## URhPtGaSi (#129)
r2SCAN results
atomic volume: 17.8 Å³ per atom

## LaHgGa (P63mc)
r2SCAN results
atomic volume: 25.2 Å³ per atom

## LiFe2Ga4 (#139)
PBE results
atomic volume: 14.3 Å³ per atom

## CaMg3Te4 (P-43m)
r2SCAN results
atomic volume: 36.3 Å³ per atom

## chromium(II) orthosilicate (#70), non-spin-polarized
r²SCAN+U results
atomic volume: 10.5 Å³ per atom
measured: Cr2SiO4 (Fddd): volume 10.89 Å³/atom (diffraction)

## AgCuF6 (#148)
PBE results
atomic volume: 14.1 Å³ per atom

## RbCuCoF7 (#74)
r²SCAN+U results
atomic volume: 14.4 Å³ per atom

## Pb7As6O21Cl2 (P63/m)
r²SCAN+rVV10 results
atomic volume: 18.1 Å³ per atom

## silicon hexaboride (#166)
PBE results
atomic volume: 9.3 Å³ per atom
measured: SiB6 (Pm-3m): volume 10.06 Å³/atom (diffraction)

## tavorite LiFe(SO4)F (P-1)
r²SCAN+U results
atomic volume: 11.4 Å³ per atom

## RbMnCrS2 (#119)
r2SCAN results
atomic volume: 22.2 Å³ per atom

## tungsten pentaboride (#187)
PBE results
atomic volume: 8.3 Å³ per atom

## ScBeP (P63/mmc)
r2SCAN results
atomic volume: 13.7 Å³ per atom

## PbMoO(BO3) (Pmc21)
r2SCAN results
atomic volume: 13.1 Å³ per atom

## Hf2BTe MAX phase
r2SCAN results
atomic volume: 18.7 Å³ per atom

## Cs3CoF6 (C2/m)
r²SCAN+U results
atomic volume: 20.8 Å³ per atom

## RaSrSnO4 (#129)
r2SCAN results
atomic volume: 16.1 Å³ per atom

## zinc perrhenate (#164)
optB86b-vdW results
atomic volume: 16.0 Å³ per atom

## Ba3HfSn2O9 (#164)
r2SCAN results
atomic volume: 14.2 Å³ per atom

## defect chalcopyrite zinc aluminum selenide
PBE results
atomic volume: 24.9 Å³ per atom
measured: volume 23.58 Å³/atom (diffraction)

## MgHfO3 (R3c)
PBE0 results
atomic volume: 11.4 Å³ per atom

## C5H3O2N2Cl (P1)
r²SCAN+D4 results
atomic volume: 11.3 Å³ per atom
measured: volume 11.50 Å³/atom (100 K, diffraction)

## lanthanum dioxymonocyanamide (#69)
r²SCAN+rVV10 results
atomic volume: 15.8 Å³ per atom

## ZrGeTe (P4/nmm), no spin
PBE results
atomic volume: 22.9 Å³ per atom
measured: ZrGeTe (P4/nmm): volume 21.42 Å³/atom (diffraction)